First-principles data

BEEF-vdW predicts that rhombohedral GaS (space group R-3m, #166) (+0.75% shear strain between [11-20] and [0001]) (remark: without LO-TO splitting) has a top zone-centre optical mode of 348 cm^-1. Experimentally, GaS (3R rhombohedral R-3m) has a highest zone-centre phonon of 362 cm⁻¹ (film, Raman). rev-vdW-DF2 predicts that skippenite (Bi2Se2Te) (space group R-3m) (at 3 GPa) (remark: without LO-TO splitting) has a top zone-centre optical mode of 173 cm^-1. In the lab, Bi2Se2Te (rhombohedral tetradymite-type, R-3m) at ambient pressure shows a highest zone-centre phonon of 159 cm⁻¹ (300 K, polarised micro-Raman). DFT (r2SCAN) gives tetragonal PbSiS4 (space group I-4, #82) (remark: without LO-TO splitting) a top zone-centre optical mode of 531 cm^-1. DFT (LDA) gives hexagonal LaKSe2 (space group P63/mmc, #194) (remark: without LO-TO splitting) a top zone-centre optical mode of 193 cm^-1. hybrid DFT (HSE06) gives orthorhombic ordered NaIn0.5Ga0.5H2 (space group Amm2, #38) (remark: without LO-TO splitting) a top zone-centre optical mode of 1648 cm^-1. DFT (r2SCAN) predicts that rhombohedral WNa3O3F3 (space group R3, #146) (remark: without LO-TO splitting) has a top zone-centre optical mode of 934 cm^-1. DFT (r2SCAN) predicts that monoclinic GaNaAs (space group C2/m, #12) (+3.38% shear strain between [001] and [010]) (remark: without LO-TO splitting) has a top zone-centre optical mode of 263 cm^-1. DFT (PBEsol) gives cubic ZnSe (space group Fm-3m, #225) (remark: without LO-TO splitting) a top zone-centre optical mode of 82 cm^-1. Experimentally, ZnSe (zinc blende, F-43m) has a highest zone-centre phonon of 205 cm⁻¹ (powder, 300 K, Raman scattering). PET-OMAD-S (machine-learned potential) predicts that monoclinic ordered Sc0.5Ga0.5N (space group Cm, #8) (+1% uniaxial strain along [010]) (remark: without LO-TO splitting) has a top zone-centre optical mode of 688 cm^-1. DFT (r2SCAN) predicts that orthorhombic B4PAs2Sb (space group Pmm2, #25) (remark: without LO-TO splitting) has a top zone-centre optical mode of 757 cm^-1. hybrid DFT (HSE06) gives orthorhombic RhIrW2 (space group Pmm2, #25) (remark: without LO-TO splitting) a top zone-centre optical mode of 214 cm^-1. DFT (r2SCAN) predicts that monoclinic Mo5Sc (space group C2/m, #12) (remark: without LO-TO splitting) has a top zone-centre optical mode of 293 cm^-1. DFT (r2SCAN) gives MnHfN2 (space group P3m1) (remark: doubtful: a missing or small moment may come from starting with too little spin, or none; without LO-TO splitting) a top zone-centre optical mode of 710 cm^-1. hybrid DFT (HSE06) gives L21 AlCo2Ta (remark: without LO-TO splitting) a top zone-centre optical mode of 317 cm^-1. PET-OMat-S (machine-learned potential) gives cubic CuMoTiHf (space group F-43m, #216) (remark: without LO-TO splitting) a top zone-centre optical mode of 224 cm^-1. DFT (LDA) predicts that tetragonal AgSrO2 (space group P4/mmm, #123) (+0.8% uniaxial strain along [001]) (remark: without LO-TO splitting) has a top zone-centre optical mode of 598 cm^-1. r2SCAN+D3(BJ) gives monoclinic PtTaSe3Te (space group Cm, #8) (-2.4% biaxial strain in the (100) plane) (remark: without LO-TO splitting) a top zone-centre optical mode of 265 cm^-1. rVV10 predicts that orthorhombic Cu2SiO3 (space group Cmc21, #36) (+1.6% biaxial strain in the (100) plane) (remark: without LO-TO splitting) has a top zone-centre optical mode of 1053 cm^-1. DFT (PBEsol) predicts that tetragonal zircon VBiO4 (+2.25% biaxial strain in the (001) plane, other dimensions held) (remark: without LO-TO splitting) has a top zone-centre optical mode of 835 cm^-1. Experimentally, unstrained VBiO4 (I41/amd) has a highest zone-centre phonon of 858 cm⁻¹ (Raman). DFT (PBEsol) gives TaRh (space group Pnma) (remark: without LO-TO splitting) a top zone-centre optical mode of 217 cm^-1. DFT (r2SCAN) predicts that tetragonal B2PAs (space group P-4m2, #115) (+1.5% biaxial strain in the (100) plane) (remark: without LO-TO splitting) has a top zone-centre optical mode of 752 cm^-1. hybrid DFT (HSE06) gives rhombohedral TlCs3F4 (space group R3m, #160) (+2% biaxial strain in the (0001) plane) (remark: without LO-TO splitting) a top zone-centre optical mode of 202 cm^-1. DFT (PBEsol) gives trigonal GaTaTiC (space group P-3m1, #164) (+3% biaxial strain in the (0001) plane) (remark: without LO-TO splitting) a top zone-centre optical mode of 666 cm^-1. PET-OMat-S (machine-learned potential) gives tetragonal Mo5Er (space group P4/mmm, #123) (remark: without LO-TO splitting) a top zone-centre optical mode of 244 cm^-1.